We ran PET-OMat-S (machine-learned potential) on Hf₂ZrVSe₈ (C2/m) (remark: doubtful: it includes the strain energy of another functional's geometry) and found that its ΔHf is -1.13 eV per atom.
When L12 TaCo₃ (Pm3̄m) (-1.5% uniaxial strain along [111]) is calculated with rMS-RPBEl, the atomic volume is 11.6 Å³/atom. In experiments on unstrained TaCo3 (Pm-3m), the volume is 12.36 Å³/atom (diffraction).
We ran HISS on BaCdO₂ (P4/mmm) and found that its atomic volume is 17.1 Å³/atom. Experimentally, BaCdO2 (Pnma) has a volume of 16.86 Å³/atom (diffraction).
We ran r²SCAN on CoPdSi₂ (Pmc2₁) and found that its near-Fermi-level density of states (DOS, window half-width ≈ 0.2 eV) is 0.269 states/eV per atom.
We ran r²SCAN on HgCd3Zn4Te8 (R3m) (+2.4% shear strain between [0001] and [1-100]) and found that its electron band mass is 0.08 m₀.
When defect chalcopyrite CoGa₂S₄ (spins parallel) is calculated with MN15-L, the net magnetic moment μ is 0.43 μ_B/atom.
We ran evGW0@r2SCAN on AgLiWO₄ (I4̄) and found that its calculated Eg is 4.85 eV.
We ran EAM (force field) on Ti₄Mo₃ (Cm) (-2% biaxial strain in the (010) plane) and found that its atomic volume is 16.3 Å³/atom.
We ran MVS on HfCuF₆ (R3̄) and found that its calculated Eg is 0.00 eV.
We ran r²SCAN on Co2CuAl4 (R-3m) (on the lattice of Ir2CuAl4) and found that its average nearest-neighbor distance is 2.507 angstrom and its avg. NN distance at the Co site (11 neighbors) is 2.648 angstrom.
When Pb₂Cd₃SnS₆ (P3m1) is calculated with PET-OMAD-S (machine-learned potential), the Voigt–Reuss–Hill shear modulus is 27.00 GPa, the Young's modulus (Voigt–Reuss–Hill average) is 71.11 GPa, the single-crystal elastic constant C11 is 94.71 GPa, the single-crystal elastic constant C12 is 43.99 GPa, the single-crystal elastic constant C13 is 52.16 GPa and the single-crystal elastic constant C33 is 97.11 GPa.
When SnTeSe (P3m1) is calculated with r2SCAN+D3(BJ), the crystallographic density Dx is 6.197 g/cm³, the average nearest-neighbor distance is 2.825 angstrom, the unit-cell parameter a is 3.970 angstrom, the lattice parameter c is 25.54 angstrom and the avg. NN distance at the Te site (3 neighbors) is 2.918 angstrom.